Computed values

Task: estimate the LDA result for alpha-magnesium dihydride.
Answer: mean atomic volume 9.7 Å3/atom
In experiments on it, the volume is 10.27 Å³/atom (diffraction).

Task: estimate the PBEsol result for D022 NbPd3.
Answer: mean atomic volume 15.0 Å3/atom
Experimentally, it has a volume of 14.90 Å³/atom (diffraction).